First-principles data

the zinc chromium oxide ZnCrO₂ in Cmmm was studied in EV93, where its largest spin moment on one atom equals 3.485 μB.

CoNi3Al2 in Pmmm (spins up-up-down) was studied in AM05, where its largest spin moment on one atom equals 1.500 μB and its energy relative to the parallel start equals -3.788 meV per Co atom.

Within r²SCAN, the strontium actinium iron oxide SrAcFeO₄ in I4mm (spins up-up-down) is found to have a largest spin moment on one atom of 3.972 μB.

the rubidium iron fluoride Rb₂FeF₅ in P4/mmm was studied in GGA-PBEsol (remark: doubtful: the result may have an error that comes from the set-up or the analysis), where its largest spin moment on one atom equals 3.826 μB. In experiments on Rb2FeF5 (Pnma), the ordered moment is 3.5 μB (for Fe, 0 K, neutron diffraction).

ilmenite TiNiO₃ (+2% uniaxial strain along [0001], other dimensions held) was studied in vdW-DF2, where its largest spin moment on one atom equals 1.540 μB. In experiments on unstrained TiNiO3 (trigonal, R-3), the ordered moment is 2.2 μB (for Ni, 4.2 K).

the hafnium vanadium zirconium sulfide HfVZr₃S₁₀ in P3m1 was studied in LDA, where its largest spin moment on one atom equals 1.182 μB.

Within r²SCAN, CuS2C2O6H6 in P-1 is found to have a largest spin moment on one atom of 0.737 μB.

the calcium nickel manganese oxide Ca₃NiMnO₆ in R3̄c was studied in LAK (remark: not the ground state), where its largest spin moment on one atom equals 2.768 μB. Experimentally, it has an ordered moment of 2.2 μB (for Mn, neutron powder diffraction).

the magnesium molybdenum fluoride MgMoF₆ in P3̄1c (+1.6% biaxial strain in the (0001) plane) was studied in mBEEF, where its largest spin moment on one atom equals 1.747 μB.

the vanadium molybdenum telluride V₂MoTe₆ in P6̄m2 was studied in r2SCAN+rVV10, where its largest spin moment on one atom equals 1.225 μB.

the americium iodide AmI₂ in P2₁/c was studied in HSE, where its largest spin moment on one atom equals 6.917 μB.

Within HSE, the copper lead fluoride CuPbF₆ in R3̄ is found to have a largest spin moment on one atom of 0.874 μB.